Computed values

r²SCAN gives Hf2Ti2Ni4Si3Ge (space group Cm, #8) a volume of 15.2 Å3/atom.
HSE predicts that a neutral H(i) center in Sr2TlSbO6 (space group R-3, #148) (30-atom simulation cell) has a theoretical maximum gap around the Fermi energy of 1.962 eV and a theoretical energy gap between occupied and unoccupied states of 0.000 eV.
r²SCAN predicts that the (100) HfCuSi2 surface (space group P4/nmm, #129) (slab thickness = 9.1 Å) has a nearest-neighbor distance averaged over all atoms of 2.464 Å, a distance between the top and bottom atomic planes of the slab of 7.540 Å and a separation of the closest pair of atoms of 2.261 Å.
GGA-PBEsol gives Hf substituting for Nb (15-fold site) in Nb5AlSn2 (space group C2/c) (1 in 20) a ΔE_sub of -0.28 eV.
TPSS gives a Br(Cl) center in SrHOCl (space group P63mc, #186) (on 1 of 8 sublattice sites) a theoretical maximum gap around the Fermi energy of 5.343 eV and a theoretical energy gap between occupied and unoccupied states of 5.343 eV.
WC predicts that MgNi2Pd2Ag4 (space group Immm, #71) (remark: doubtful: it includes the strain energy of another functional's geometry) has an enthalpy of mixing ΔH_mix from the I4/mmm end members MgPd4Ag4 and MgNi4Ag4 of 16.53 meV atom⁻¹.
mBEEF gives Zr3Ti3Ge2P (space group P-62m, #189) a volume of 17.3 Å3/atom.
r²SCAN predicts that double perovskite Sr2CoWO6 (space group I4/m, #87) (remark: not the ground state) has a maximum local spin moment of 2.629 μ_B. Experiment gives Sr2CoWO6 (P21/c) an ordered moment of 2.35 μB (powder, for Co, 4 K, neutron diffraction).